## AsSeI (P2<sub>1</sub>/c, #14), structure from r2SCAN with the rVV10 vdW correction
G₀W₀@PBE results
calculated band gap: 2.05 eV

## rock-salt PbTe (Fm-3m, #225), structure from r2SCAN with the rVV10 vdW correction
mBJ results
calculated band gap: 1.15 eV
experimental value: band gap 0.31 eV (cubic, 298 K)

## corundum-type Rh<sub>2</sub>O<sub>3</sub>
DFT (PBE) results
calculated band gap: 0.57 eV
experimental value: band gap 1.4 eV (I)

## Ba<sub>3</sub>Dy<sub>2</sub>P<sub>4</sub>S<sub>16</sub> (Pbcn, #60)
revPBE results
remark: 4f levels left out
calculated band gap: 2.49 eV

## Sr<sub>3</sub>Cu<sub>2</sub>Sc<sub>2</sub>O<sub>5</sub>S<sub>2</sub> (I4/mmm, #139)
r2SCANh results
calculated band gap: 3.02 eV
experimental value: optical gap 3.1 eV (polycrystal, direct, bulk sample)

## Bi6Cu3S10I (Pnma), on the r2SCAN structure
PBE0 results
calculated band gap: 2.01 eV

## Pb<sub>2</sub>Nb<sub>2</sub>O<sub>3</sub>(SeO<sub>3</sub>)<sub>4</sub> (C2/c, #15)
r2SCAN, corrected for spin-orbit coupling results
calculated band gap: 3.02 eV
experimental value: Pb2Nb2O3(SeO3)4 (monoclinic): band gap 3.15 eV

## skutterudite CeFe4P12, at the r²SCAN equilibrium geometry
PBEsol+DMFT at 600 K with a fixed double counting and no 4f levels on tetravalent Ce, paramagnetic results
calculated band gap: 0.00 eV
experimental value: band gap 0.1 eV (filled skutterudite, NMR)

## Sc<sub>3</sub>CrO<sub>6</sub> (R-3, #148)
HSEsol results
calculated band gap: 4.87 eV

## NaInO<sub>2</sub> (R-3m, #166)
SCAN results
calculated band gap: 2.68 eV
experimental value: optical gap 3.85 eV (from a Tauc plot, at an unstated temperature, by diffuse reflectance, on a powder)

## orthorhombic ZnGeN2 (Pna21), on the r2SCAN structure
an optimally tuned hybrid with spin-orbit coupling results
calculated band gap: 3.54 eV
experimental value: band gap 3.42 eV (powder)

## Ga<sub>2</sub>Sn<sub>2</sub>S<sub>5</sub> (Pna2<sub>1</sub>, #33), based on the r2SCAN crystal structure
hybrid DFT (HSE06) results
calculated band gap: 2.33 eV
experimental value: Ga2Sn2S5 (orthorhombic): band gap 2.02 eV

## RbBO<sub>2</sub> (R-3c, #167)
DFT (PBE) results
calculated band gap: 3.91 eV

## tetragonal TlS (I4/mcm), on the r2SCAN+rVV10 structure
r2SCANh results
calculated band gap: 1.11 eV
experimental value: band gap 0.96 eV (single crystal, thermal gap from intrinsic conductivity normal to the cleavage plane)

## Ba(N<sub>3</sub>)<sub>2</sub> (P2<sub>1</sub>/m, #11)
r2SCANh results
calculated band gap: 5.01 eV

## ceria (CeO2) (Fm-3m)
PBE0 results
calculated band gap: 4.39 eV
experimental value: band gap 3.25 eV (fluorite, powder, diffuse reflectance)

## GaBr3 (P21/c)
HSEsol results
calculated band gap: 4.63 eV

## AgBiP<sub>2</sub>Se<sub>6</sub> (R-3, #148), structure from r2SCAN with the rVV10 vdW correction
mTASK results
calculated band gap: 2.42 eV
experimental value: band gap 1.6 eV (an indirect gap, at 20 K, by optical transmission, on a thin flake)

## CsCl-type TlBr
optB88-vdW results
calculated band gap: 1.91 eV
experimental value: band gap 2.66 eV (CsCl structure, 4.2 K, indirect, X6+ to R6-)

## Pb<sub>5</sub>Ge<sub>3</sub>O<sub>11</sub> (P3, #143)
HSE06+D3 results
calculated band gap: 3.44 eV
experimental value: band gap 3.2 eV (single crystal, approximate)

## FeGa<sub>3</sub> (P4<sub>2</sub>/mnm, #136), based on the r2SCAN crystal structure
CAM-B3LYP results
calculated band gap: 3.27 eV

## perovskite BaZrS<sub>3</sub> (Pnma, #62), structure from r2SCAN with the rVV10 vdW correction
evGW0 results
calculated band gap: 2.20 eV
experimental value: band gap 1.83 eV (distorted perovskite, powder, diffuse reflectance and transmittance)

## SrGa<sub>2</sub>S<sub>4</sub> (Fddd, #70)
DFT (PBEsol) results
calculated band gap: 2.78 eV
experimental value: band gap 4.4 eV (orthorhombic)

## rock-salt MnO (Fm-3m, #225)
B3LYP results
calculated band gap: 3.26 eV
experimental value: band gap 3.6 eV

## BaCuSF (P4/nmm, #129), based on the r2SCAN crystal structure
GLLB-SC results
calculated band gap: 3.22 eV
experimental value: band gap 3.2 eV (P4/nmm, 298 K, bulk, undoped)

## AlN (F-43m, #216)
r2SCANh results
calculated band gap: 4.64 eV
experimental value: band gap 5.4 eV (zincblende, indirect)

## NdPO4 (P21/c)
HSE06+D3 results
remark: 4f levels left out
calculated band gap: 7.60 eV

## zinc-blende BeS (F-43m)
BLYP results
calculated band gap: 3.47 eV
experimental value: band gap 5.5 eV

## NbI<sub>5</sub> (P-1, #2), structure from r2SCAN with the rVV10 vdW correction
G₀W₀@PBE results
calculated band gap: 1.52 eV
experimental value: NbI5 (phase not stated): band gap 1.0 eV

## LiYbW<sub>2</sub>O<sub>8</sub> (P2/c, #13)
hybrid DFT (HSE06) results
calculated band gap: 4.52 eV

## antifluorite K<sub>2</sub>Se (Fm-3m, #225), structure from r2SCAN with the rVV10 vdW correction
G₀W₀@PBE results
calculated band gap: 3.89 eV

## IrS<sub>2</sub> (Pnma, #62), based on the r2SCAN crystal structure
B3LYP results
calculated band gap: 1.56 eV
experimental value: optical gap 0.9 eV (300 K, direct)